crystal & space group & case & theory & bulk modulus [GPa] & measured \\
\hline
MgNiSi2 & Cmcm & - & r2SCAN meta-GGA & 110 & - \\
Y2AgGa3 & P3m1 & - & r2SCAN meta-GGA & 80 & - \\
CaIrP & I41md & - & r2SCAN meta-GGA & 123 & - \\
Tl2SeO4 & P-3m1 & - & r²SCAN+rVV10 & 33 & - \\
Heusler TmPd2In & - & - & DFT (PBE) & 109 & - \\
CoScO3 perovskite & - & - & r²SCAN+U & 238 & - \\
FeTiN2 & I41/amd & - & r2SCAN meta-GGA & 254 & - \\
BaCuZnAs2 & P4/nmm & - & r2SCAN meta-GGA & 58 & - \\
ZrHgAs2 & P-4m2 & - & r2SCAN meta-GGA & 61 & - \\
Li2NiSi & F-43m & - & r2SCAN meta-GGA & 90 & - \\
U2CoOs & C2 & - & r2SCAN meta-GGA & 178 & - \\
RbAuSe2 & P4/mbm & - & r²SCAN+rVV10 & 27 & - \\
KBe2(BO3)Cl2 & R32 & - & r²SCAN+rVV10 & 57 & - \\
NaMgF3 & Cmcm & - & r²SCAN+rVV10 & 75 & bulk modulus 54 GPa (powder, high-pressure XRD equation of state extrapolated to zero pressure) \\
AlBO3 & C2/c & - & DFT (PBE) & 238 & AlBO3 (R-3c): bulk modulus 207.2 GPa (synchrotron powder XRD in a diamond anvil cell at room temperature) \\
PbPtSe & Pca21 & - & r²SCAN+rVV10 & 110 & - \\
MgNiSi & Imma & spin polarisation off & r2SCAN meta-GGA & 133 & - \\
Pb2PuO4 & P4/nmm & - & r²SCAN+rVV10 & 52 & - \\
hexagonal NiSe & - & spin polarisation off & r2SCAN meta-GGA & 125 & - \\
rock salt PaAs & - & - & r2SCAN meta-GGA & 123 & - \\
CaAl2Se4 & Cccm & - & r²SCAN+rVV10 & 40 & - \\
EuAuGe & Imm2 & - & r2SCAN meta-GGA & 72 & - \\
In2TeS & R3m & - & r²SCAN+rVV10 & 27 & - \\
Cs2Na(BF4)F2 & Amm2 & - & r2SCAN meta-GGA & 26 & - \\
cubic ReO3 & - & - & r2SCAN meta-GGA & 266 & bulk modulus 200 GPa (isothermal, linear PV fit) \\
CoNi3B2 & Fmm2 & - & r2SCAN meta-GGA & 272 & - \\
ordered Cs0.5Na1.5ThF6 & R3 & - & r2SCAN meta-GGA & 22 & - \\
MgMoAl4 & F-43m & - & r2SCAN meta-GGA & 119 & - \\
TaSn2 & Fddd & - & DFT (PBE) & 103 & - \\
Be2SiO4 & Imma & - & r2SCAN meta-GGA & 244 & Be2SiO4 (phenakite, R-3): bulk modulus 201 GPa (single crystal, isothermal, single-crystal XRD compression) \\
YbHfRe4 & P-3m1 & - & r2SCAN meta-GGA & 241 & - \\
Ag2AuTl2In4 & I4/mmm & - & r2SCAN meta-GGA & 52 & - \\